Task: estimate the PBE result for ScFeAl2O6 (space group P-3m1) (remark: not the ground state).
Answer: largest spin moment on one atom 3.915 μB

Q: What does PBEsol give for TiHf2NbO8 (titanium hafnium niobium oxide) (space group P2, No. 3) (-0.75% uniaxial strain along [010])?
A: The largest spin moment on one atom is 0.419 μB, the energy relative to the unstrained cell is 0.317 meV/atom and the uniaxial stress, positive in tension is -0.802 GPa.

Q: What does PBE give for titanium monotelluride (TiTe) (space group F-43m, No. 216) (remark: doubtful)?
A: The largest spin moment on one atom is 1.340 μB.

Q: What does PBE+U give for H4CoO2Cl2 (space group Immm, No. 71)?
A: The largest spin moment on one atom is 2.648 μB.
In the lab, H4CoO2Cl2 (C2/m) shows an ordered moment of 3.3 μB (single crystal, for Co, neutron diffraction).

Task: estimate the PBE result for Zr2FeSe2S2 (space group Cm, No. 8) (+1% biaxial strain in the (001) plane, other dimensions held).
Answer: largest spin moment on one atom 2.275 μB, energy relative to the unstrained cell 1.749 meV/atom and mean in-plane stress, positive in tension 1.390 GPa

Task: estimate the LDA result for titanium dichloride (TiCl2) (space group P-3m1, No. 164) (remark: doubtful).
Answer: largest spin moment on one atom 0.000 μB

Q: What does vdW-DF-C09 give for triclinic nickel metavanadate?
A: The largest spin moment on one atom is 1.381 μB.

Task: estimate the PBEsol result for Li2CrF6 (space group P42/mnm) (+1% uniaxial strain along [001]).
Answer: largest spin moment on one atom 1.919 μB, energy relative to the unstrained cell 0.099 meV/atom and uniaxial stress, positive in tension 0.904 GPa

Task: estimate the r2SCAN result for Cu3Co3WO8 (copper cobalt tungsten oxide) (space group R-3m, No. 166).
Answer: largest spin moment on one atom 2.620 μB

Task: estimate the WC result for Fe2Co4ZnSi (space group R-3m).
Answer: largest spin moment on one atom 2.731 μB

Q: What does PBEsol+U give for Li2FeP2S6 (space group P312, No. 149) (+1.5% biaxial strain in the (0001) plane, other dimensions held)?
A: The largest spin moment on one atom is 3.683 μB.

Task: estimate the PBEsol result for CaLa2FeO6 (calcium lanthanum iron oxide) (space group R-3, No. 148) (-0.5% uniaxial strain along [0001]).
Answer: largest spin moment on one atom 1.731 μB, energy relative to the unstrained cell 0.158 meV/atom and uniaxial stress, positive in tension -0.844 GPa

Q: What does r2SCAN give for ZnMnSSe (space group R3m)?
A: The largest spin moment on one atom is 4.269 μB.

Task: estimate the HSE03 result for Mg5Cu2O7 (magnesium copper oxide) (space group C2/m, No. 12).
Answer: largest spin moment on one atom 0.774 μB

Task: estimate the PBE+U result for Ca2FeReO6 (space group P21/c).
Answer: largest spin moment on one atom 3.710 μB
Measurements on it find an ordered moment of 4.2 μB (monoclinic double perovskite, low-temperature phase 2, for Fe, 2 K, neutron powder diffraction).

Q: What does PBE+U give for LiFeVO4 (space group Cmcm)?
A: The largest spin moment on one atom is 3.740 μB.

Task: estimate the HSE06 result for W2TiVO8 (tungsten titanium vanadium oxide) (space group Immm, No. 71) (-1.2% biaxial strain in the (001) plane) (remark: not the ground state).
Answer: largest spin moment on one atom 1.486 μB

Q: What does LAK give for EuSrHfSnO6 (space group F-43m)?
A: The largest spin moment on one atom is 6.524 μB.

Q: What does PBEsol give for pyrochlore Y2Mn2O7 (spins ferromagnetic)?
A: The largest spin moment on one atom is 2.482 μB.

Q: What does r2SCAN give for VReO4 (space group Cmcm)?
A: The largest spin moment on one atom is 1.700 μB.

Q: What does PBEsol give for B2 CuZr (remark: doubtful)?
A: The largest spin moment on one atom is 0.109 μB.

Q: What does r2SCAN give for CoHfTa2O8 (space group P2)?
A: The largest spin moment on one atom is 2.710 μB.

Q: What does LDA give for Fe6TeSe5 (space group R3, No. 146)?
A: The largest spin moment on one atom is 2.916 μB.

Q: What does PBE give for Mg3MnTe4 (magnesium manganese telluride) (space group P-4m2, No. 115) (+2.25% biaxial strain in the (001) plane, other dimensions held)?
A: The largest spin moment on one atom is 4.216 μB, the energy relative to the unstrained cell is 7.509 meV/atom and the mean in-plane stress, positive in tension is 1.544 GPa.

Q: What does r2SCAN give for LiV2OF7 (space group Cm, No. 8)?
A: The largest spin moment on one atom is 1.010 μB.

Q: What does vdW-DF-cx give for manganese(II) chloride (MnCl2) (space group C2/m, No. 12) (+2% uniaxial strain along [100])?
A: The largest spin moment on one atom is 4.572 μB, the energy relative to the unstrained cell is 1.321 meV/atom and the uniaxial stress, positive in tension is 1.020 GPa.

Task: estimate the PBEsol result for Ti2NbVO8 (titanium niobium vanadium oxide) (space group Cm, No. 8) (-2% biaxial strain in the (001) plane).
Answer: largest spin moment on one atom 1.279 μB, energy relative to the unstrained cell 10.89 meV/atom and mean in-plane stress, positive in tension -6.881 GPa

Task: estimate the TPSS result for iron(III) niobate (FeNbO4) (space group I-4m2, No. 119) (remark: not the ground state).
Answer: largest spin moment on one atom 4.055 μB

Q: What does LDA+U give for manganese dioxide (MnO2) (space group Pnnm, No. 58) (remark: not the ground state)?
A: The largest spin moment on one atom is 2.774 μB.
Measurements on MnO2 (rutile, P42/mnm) find an ordered moment of 2.34 μB (for Mn, neutron scattering).

Task: estimate the PBE result for Mn4Co4Si3Sn (space group Pm, No. 6).
Answer: largest spin moment on one atom 3.080 μB

Task: estimate the PBEsol result for perovskite gadolinium scandate (-0.8% uniaxial strain along [010]).
Answer: largest spin moment on one atom 6.782 μB, energy relative to the unstrained cell 0.515 meV/atom and uniaxial stress, positive in tension -1.484 GPa

Task: estimate the PBEsol result for NaFeO2 (space group C2/m) (+2% uniaxial strain along [001], other dimensions held).
Answer: largest spin moment on one atom 3.657 μB, energy relative to the unstrained cell 2.068 meV/atom and uniaxial stress, positive in tension 3.496 GPa
Measurements on unstrained NaFeO2 (β, Pna21) find an ordered moment of 4.2 μB (for Fe, 290 K).